Computed values

Ta2WReS8 [Pmm2] by PBE+D3(BJ) => N(E) within ~0.4 eV of E_F 0.218 states/eV per atom
Ga2B2N3As [Pmm2], at 1 GPa by rVV10 => distance from boron to the furthest atom in its first coordination sphere 1.696 angstrom, ΔV/V_0 -3.407 %
BaSrHf2O6 [Fm-3m] by PW91 (remark: doubtful: it includes the strain energy of another functional's geometry) => formation energy per atom -3.36 eV/atom
K4ZnBiAs [R3m], (10-10)-plane biaxial strain: +1%, cell clamped out of plane by PET-OMAD-S (machine-learned potential) (remark: without LO-TO splitting) => highest Γ-point phonon frequency 297 cm^-1
KNaI2 [R-3m], +1.5% (0001) biaxial strain by PET-MAD-S 1.6 (machine-learned potential) => volume 39.0 Å^3/atom
CuO [P63mc] by vdW-DF-C09 => formation energy per atom -0.53 eV/atom; vs lab value: CuO (tenorite, C2/c): formation enthalpy -157.3 kJ/mol (298 K)
beta-MnO2 [P42/mnm], -1.2% biaxial strain in the (001) plane by PW91 (remark: doubtful: it includes the strain energy of another functional's geometry) => energy difference ΔE with respect to the unstrained lattice 12.49 meV atom⁻¹
CaLi5 [P6/mmm] by PBE => N(E) within ~0.2 eV of E_F 0.601 states/eV per atom
Cs2Pb2Cl3Br3 [P-4m2], at p = 4 GPa by HSE06 => calculated E_gap 1.95 eV; vs lab value: CsPbBr1.5Cl1.5 (alloy, Pnma) at ambient pressure: band gap 2.72 eV
IrPt2NiSi2 [R-3m] by PBE => N(E) within ~0.2 eV of E_F 0.600 states/eV per atom
RbDyCoTe3 [Cmcm] by PBE => cell length a 4.310 angstrom, b lattice parameter 16.68 angstrom, c-axis lattice parameter 11.55 angstrom
Mo3ReS6Se2 [Cm] by optB88-vdW => calculated E_gap 0.00 eV
TlInP2 [R3m], +1% (11-20) biaxial strain by PBE => energy difference ΔE with respect to the unstrained lattice 1.775 meV atom⁻¹, average in-plane stress (tensile positive) 1.035 GPa
Y3ScCu4 [Im-3m] by LDA => N(E) within ~0.2 eV of E_F 0.633 states/eV per atom
HfZrO4 [Pban] by r2SCAN => calculated E_gap 4.79 eV
RbHgF3 [Pm-3m], +3% (001) biaxial strain by CHGNet 0.3.0 (machine-learned potential) => energy difference ΔE with respect to the unstrained lattice 7.808 meV atom⁻¹, average in-plane stress (tensile positive) 2.200 GPa
Ti2ZrO6 [Immm] by SevenNet-l3i5+D3(BJ) (machine-learned potential) => volume 9.9 Å^3/atom
Pb3Zr2O7 [I4/mmm] by mBJ => calculated E_gap 3.11 eV
LiInTe2 [R3m], -1% biaxial strain in the (0001) plane by PBEsol => out-of-plane strain normal to (0001) 0.881 %
Zn4TeSe3 [P-43m] by PBE => conduction-band effective mass 0.09 mₑ
BeAl [P-6m2] by PBE => N(E) within ~0.2 eV of E_F 0.368 states/eV per atom, average electron speed at the Fermi level 12.13 10⁵ m/s
W4SSe6Te [Cm] by GFN1-xTB (tight binding) => volume 18.6 Å^3/atom
KLiCu2Te2 [P-3m1] by PBE => formation energy per atom -0.57 eV/atom
HoEuGa6 [P6_3/mmc] by PBE+U => cell length a 6.192 angstrom, c-axis lattice parameter 9.786 angstrom
YAlO3 [R-3c] by PBE (remark: doubtful: it includes the strain energy of another functional's geometry) => formation energy per atom -3.26 eV/atom; vs lab value: YAlO3 (perovskite, Pnma): formation enthalpy -1813.4 kJ/mol (298 K)
InGa6As7 [R3m], at 2 GPa by PBEsol => calculated lowest direct band-gap energy E_dir 0.154 eV
baddeleyite-type NbNO [P21/c] by PBEsol => volume 10.5 Å^3/atom; vs lab value: volume 10.65 Å³/atom (diffraction)
rock-salt SnP [Fm-3m], -4.5% uniaxial strain along [001] by r2SCAN => N(E) within ~0.2 eV of E_F 0.324 states/eV per atom, axial stress under uniaxial loading (tensile positive) -10.10 GPa
TaAg [Cmmm] by vdW-DF2 => formation energy per atom 0.39 eV/atom
zinc-blende MgTe by PBE => ρ 3.659 g/cm^3, average nearest-neighbor distance ⟨d_NN⟩ 2.818 angstrom, cell length a 6.509 angstrom, shortest interatomic distance involving Mg 2.818 angstrom; vs lab value: a = 6.42 Å (zincblende); MgTe (wurtzite, P63mc): density 3.85 g/cm³
fcc Co by PBEsol => N(E) within ~0.2 eV of E_F 1.140 states/eV per atom, average electron speed at the Fermi level 3.758 10⁵ m/s, near-E_F spin polarization -73.03 %, max. atomic spin moment m_s 1.669 Bohr magnetons, direction-averaged Drude plasma frequency 7.502 eV, directionally averaged resistivity–mean free path product 4.474 10⁻¹⁶ Ω m²; vs lab value: Co (P63/mmc): plasma energy 3.97 eV (Drude fit by eye to infrared optical constants), product of resistivity and mean free path 12.2 10⁻¹⁶ Ω m² (film, by Fuchs' model, Fuchs-Sondheimer fit of resistivity against thickness); Co (cubic close-packed (fcc), nanocrystalline, Fm-3m): ordered moment 1.8 μB (film, 21.6 nm, for Co, 300 K, SQUID magnetometry)
B1 RbBr, +2% (001) biaxial strain by PBE => volume 44.6 Å^3/atom; vs lab value: unstrained RbBr (Fm-3m): volume 40.65 Å³/atom (diffraction)